Calculated properties

Crystal; Symmetry; Case; Method; Remark; Result; experiment
AuCu3Sn4; P2/m; (001) biaxial strain, ε = +1.5%; MACE-MPA-0 (machine-learned potential); -; "ΔE vs. the undeformed cell 2.435 meV atom⁻¹; average of the two in-plane principal stresses (tension taken as positive) 1.263 GPa"; -
TaOS; Pmn21; -; DFT-PBE; -; volume 15.8 Å³ per atom; -
SrHfO3; Pnma; (001) biaxial strain, ε = +3.6%; DFT-PBE; -; calculated smallest valence-to-conduction band gap at the same k-point 3.876 eV; SrHfO3 (Pnma): band gap = 6.1 eV (film, spectroscopic ellipsometry)
PdWS2Se2; P2/m; -; PET-OMat-S (machine-learned potential); doubtful: it includes the strain energy of another functional's geometry; formation enthalpy -0.24 eV per atom; -